1. Cs2AgBiSb2 in P-4m2: PET-MAD-S 1.6 (machine-learned potential) K<sub>0</sub> 18 GPa
2. ordered Si<sub>0.5</sub>Ge<sub>0.5</sub> in P3m1: PET-OMat-S (machine-learned potential) cell volume per atom 22.0 Å³/atom
3. SnSi<sub>11</sub> in Cm, -1.5% uniaxial strain along [001]: GFN1-xTB (tight binding) cell volume per atom 22.5 Å³/atom
4. Ga<sub>5</sub>BP<sub>6</sub> in Cm: DFT-PBEsol minimum optical phonon frequency ω<sub>min</sub> at the Γ point (imaginary modes negative) 86.58 cm^-1, mean electronic dielectric constant ε<sub>∞</sub> 10.93
5. ordered AlP<sub>0.875</sub>As<sub>0.125</sub> in Cm: DFT-PBEsol (remark: doubtful) hole effective mass m<sub>h</sub>* harmonically averaged over directions 0.310 m_e
6. SiO<sub>2</sub> in P2<sub>1</sub>2<sub>1</sub>2<sub>1</sub>: DFT-PBE cell volume per atom 15.3 Å³/atom [lab value: volume 15.57 Å³/atom (diffraction)]
7. alpha-Ti in P6<sub>3</sub>/mmc, at 4 GPa: GFN1-xTB (tight binding) cell volume per atom 17.8 Å³/atom [lab value: Ti (P63/mmc) at ambient pressure: volume 17.66 Å³/atom (diffraction)]
8. PtAg<sub>3</sub> in Pm-3m: DFT-PBEsol volumetric mass density 13.37 g/cm3, average nearest-neighbour interatomic distance 2.835 Å, cell length a 4.009 Å, mean Ag-site bond distance (CN = 12) 2.835 Å
9. Sb in P63/mmc: PBE+SOC D(E) averaged from about 0.2 eV below to about 0.2 eV above E<sub>F</sub> 0.687 states/eV per atom, mean Fermi speed 10.59 10⁵ m/s
10. HfV2IrO8 in C2/m: DFT-PBE volumetric mass density 7.644 g/cm3, average nearest-neighbour interatomic distance 1.941 Å, cell length a 9.397 Å, lattice constant b 5.871 Å, cell length c 4.730 Å, lattice angle β of the conventional cell 90.30 degrees
11. Cs<sub>2</sub>TlBiBr<sub>6</sub> in Fm-3m, -0.75% biaxial strain in the (001) plane: SevenNet-l3i5+D3(BJ) (machine-learned potential) strain energy 0.646 meV/atom, avg. in-plane stress (+ = tension) -0.341 GPa
12. Mg3ZnO4 in R-3m, -0.5% uniaxial strain along [0001]: rigid-ion Morse (force field) cell volume per atom 9.4 Å³/atom
13. Nb3AsP2 in Cm, +1.5% biaxial strain in the (001) plane: DFT-PBE maximum first-shell bond length around phosphorus 2.595 Å, ε<sub>⊥</sub> (normal to the (001) plane) -1.191 %
14. NbMoTe<sub>4</sub>, nanosheet: DFT-PBEsol D(E) averaged from about 0.2 eV below to about 0.2 eV above E<sub>F</sub> 0.350 states/eV per atom
15. Pb<sub>6</sub>GaBi in R-3m: DFT-r2SCAN (remark: doubtful: it includes the strain energy of another functional's geometry) E<sub>form</sub> 0.10 eV atom⁻¹
16. Al<sub>2</sub>NP in R3m, -1.5% uniaxial strain along [0001]: PET-OMat-S+D3(BJ) (machine-learned potential) (remark: without LO-TO splitting) ω<sub>max</sub>(Γ) 662 cm^-1